* Tl2PdF3Br (Amm2), +2.25% shear strain between [001] and [100]: PBEsol CBM effective mass 0.84 m₀
* tetragonal Fe$_5$B$_2$Si (I4/mcm, No. 140), at 12 GPa: r2SCAN calculated band gap E$_g$ 0.0 eV; vs lab value: Fe5B2Si (I4/mcm) at ambient pressure: band gap = 0 eV (metallic, no gap)
* orthorhombic Y$_2$Sc$_2$BiSe$_3$ (Cmmm, No. 65): WC (remark: doubtful: it includes the strain energy of another functional's geometry) enthalpy of formation -1.5 eV/atom
* hexagonal Pd$_5$Cu (P-6m2, No. 187): HSE06 density of states N(E) averaged over approximately E$_F$ ± 0.2 eV 1.149 states/eV per atom
* cubic TaRh$_3$B (Pm-3m, No. 221), on the lattice of HfRh3B: vdW-DF2 density of states N(E) averaged over approximately E$_F$ ± 0.2 eV 1.589 states/eV per atom
* Rb2Sc2Bi2Se (I4/mmm): HSE06 calculated band gap E$_g$ 0.0 eV
* orthorhombic Ag$_5$Pd$_5$Sn$_2$ (Pmmm, No. 47), Pmmm order with 33% unlike pairs: r2SCAN density of states N(E) averaged over approximately E$_F$ ± 0.4 eV 0.327 states/eV per atom, energy measured from that of the Pmmm ordering with an unlike-pair fraction of 67% 19.97 meV per atom
* Hf2TiRuO8 (C2/m): r2SCAN D$_{calc}$ 7.609 g/cm³, average nearest-neighbor distance 1.983 Å, length of lattice vector a 9.381 Å, lattice parameter b 6.284 Å, c 4.693 Å, β (conventional cell) 90.65 deg
* orthorhombic BaSrAl$_4$S$_8$ (C222, No. 21), +1% biaxial strain in the (100) plane: r2SCAN calculated minimum direct energy gap 4.253 eV
* rhombohedral CuInSi$_2$O$_6$ (R3, No. 146): LDA calculated minimum direct energy gap 0.604 eV
* monoclinic Ge$_3$Sn$_3$Si$_2$ (Cm, No. 8), +0.5% biaxial strain in the (001) plane: PBEsol average volume per atom 26 Å³/atom
* SrCu3Ge4O12 (Im-3), on the lattice of SrCu3Sn4O12: B3PW91 maximum local spin moment 0.704 μB